NaCd (Pmmn)
functional: DFT-LDA
V/N: 22 A^3/atom

RuCoAl2 (P4/mmm, No. 123), (110) surface plane, 10.3 Å film
functional: DFT (PBEsol)
D(E) averaged from about 0.2 eV below to about 0.2 eV above E_F: 0.864 states/eV per atom

WTe2, Sc substituting for W in a sheet, 1 in 12
functional: DFT-LDA
calculated largest E_g near the Fermi energy: 0.630 eV
calculated highest occupied to lowest unoccupied eigenvalue gap: 0.000 eV

TiN, Sn_Ti, 1 in 16
functional: DFT (PBEsol)
D(E) averaged from about 0.4 eV below to about 0.4 eV above E_F: 0.385 states/eV per atom

Zn2SSe (R3m), (11-20) surface, 5.9 Å film
functional: HSE06@PBE
electron affinity (EA): 3.4 eV

MgSnAs2 (R3m, No. 160), (11-20) surface plane, 6.4 Å film
functional: DFT (PBEsol)
γ_surf: 0.6 J/m^2

Cr2I2ClBr3, free-standing 2D crystal
functional: DFT (PBE)
remark: doubtful: the cell and its end members may not have kept one structure
mixing energy relative to isostructural Cr2Cl3Br3 and Cr2I3Br3 sheets: 0.232 meV atom⁻¹

BiSb3Te6, free-standing 2D crystal
functional: DFT (PBE)
electron affinity (EA): 4.4 eV

Co3Al2GeO8 (Imm2, No. 44), Fe_Co (6-fold site), 1 in 6
functional: DFT (PBEsol)
D(E) averaged from about 0.4 eV below to about 0.4 eV above E_F: 0.432 states/eV per atom
spin polarisation near the Fermi level: -15.09 %
total spin moment per cell: 5.208 Bohr magnetons
maximum site-projected spin moment: 3.180 Bohr magnetons

Sc2In3AlN6 (C2/m, No. 12)
functional: PET-OMAD-S (machine-learned potential)
remark: without LO-TO splitting
highest-frequency Γ mode without LO–TO splitting: 591 cm^-1

Ga3AlN4 (Cm, No. 8), (010) surface plane, 6.3 Å film
functional: DFT-LDA
remark: doubtful: it includes the strain energy of another functional's geometry
γ_surf: 2.1 J/m^2

Hf2TiN3 (P-3m1, No. 164), V_N[0] (site 1 of 4), 48-atom cell, from the pure elements
functional: DFT (PBE)
formation energy E_f: 2.6 eV

Al2TeSe (R3m, No. 160), free-standing 2D crystal, 2 layers
functional: PBEsol+D3(BJ)
remark: doubtful
VBM depth below vacuum: 5.4 eV

Ca2NH (P-3m1, No. 164), (10-10) surface plane, 6.0 Å film
functional: DFT (PBEsol)
electron affinity (EA): 1.6 eV

Al2PbGeI2 (P3m1, No. 156), free-standing 2D crystal, 2 layers
functional: DFT-LDA
remark: doubtful
E_vac − E_F: 4.1 eV

Mg2SSe (P-4m2)
functional: DFT (PBEsol)
relative permittivity ε_r (electronic contribution, averaged over directions): 4.436
static refractive index n(0) averaged over directions: 2.106
birefringence Δn (n_e − n_o): 0.002

MoSe2, Nb_Mo in a sheet, 25% Nb
functional: DFT (PBE)
E_vac − E_F: 5.5 eV

GeO2 (P6422)
functional: DFT (PBEsol)
V/N: 17 A^3/atom
expt.: GeO2 (P42/mnm): volume 9.21 Å³/atom (diffraction)

HfNBr (Pmmn, No. 59), free-standing 2D crystal, 2 layers
functional: PBE+D3(BJ)
⟨d_NN⟩: 2.333 Å
distance between the outermost atomic planes: 14.53 Å
mean interlayer distance: 8.639 Å

Pb4MoWO10 (Cm, No. 8)
functional: r2SCAN meta-GGA
calculated E_g: 3.1 eV

Hf2ZrC3 (Immm, No. 71)
functional: DFT (PBE)
remark: doubtful: it includes the strain energy of another functional's geometry
enthalpy of formation: -1.0 eV atom⁻¹

VOBr, free-standing 2D crystal
functional: DFT (PBE)
D(E) averaged from about 0.4 eV below to about 0.4 eV above E_F: 0.740 states/eV per atom
spin polarisation near the Fermi level: 100 %
maximum site-projected spin moment: 1.963 Bohr magnetons

WMo2 (Fmmm), (001) surface, 13.3 Å film
functional: r2SCAN meta-GGA
D(E) averaged from about 0.2 eV below to about 0.2 eV above E_F: 0.678 states/eV per atom

Cd2SSe (P3m1, No. 156)
functional: DFT (PBE)
V/N: 28 A^3/atom